| Compound | Space group | Theory | Mean atomic volume [Å^3/atom] | experiment |
|---|---|---|---|---|
| ScMgTiB6 | No. 191 | r²SCAN | 9.3 | - |
| Ni3InGa2 | No. 191 | r²SCAN | 15.0 | - |
| Cs2Co3CuAs4 | No. 21 | r²SCAN | 22.7 | - |
| LaZn2PN4 | No. 121 | r²SCAN | 11.9 | - |
| Cs3CuSiTe4 | No. 8 | r²SCAN | 42.9 | - |
| CsCuO2 | No. 148 | r2SCAN+U | 20.2 | CsCuO2 (Cmcm): volume 21.59 Å³/atom (diffraction) |
| TiNiSb | No. 216 | DFT-LDA | 16.4 | volume 16.92 Å³/atom (diffraction) |
| TiV3O | No. 129 | r²SCAN | 11.9 | - |
| Ti4N3 | Cmmm | r²SCAN | 10.8 | - |
| ScHfCu | No. 107 | r²SCAN | 19.0 | - |
| CuAlSi2P4 | Pc | HSE | 18.6 | - |
| lithium titanyl arsenate | No. 15 | HSE06+D3 | 10.9 | - |
| NiBeP | No. 62 | r²SCAN | 11.6 | - |
| AgInSiSe4 | No. 82 | r2SCAN+rVV10 | 25.5 | - |
| BaLuAgTe3 | No. 63 | r²SCAN | 32.0 | - |
| K8Sr4Hg4BiSb3As4 | No. 6 | r2SCAN+rVV10 | 30.8 | - |
| Co4Cr2O9 | No. 150 | r²SCAN | 8.8 | - |
| Zr2Se3 | No. 12 | r2SCAN+rVV10 | 22.9 | - |
| Li4ZnP2 | No. 186 | r2SCAN+rVV10 | 14.9 | - |
| AuIrS2 | No. 166 | HSE | 19.2 | - |
| Ta3O2 | No. 123 | r²SCAN | 14.4 | - |
| C16H20B2N2 | No. 2 | r2SCAN+D4 | 9.3 | - |
| NaBa2Ge2 | P4/mbm | r²SCAN | 34.9 | - |
| La3YO6 | No. 148 | r²SCAN | 17.5 | - |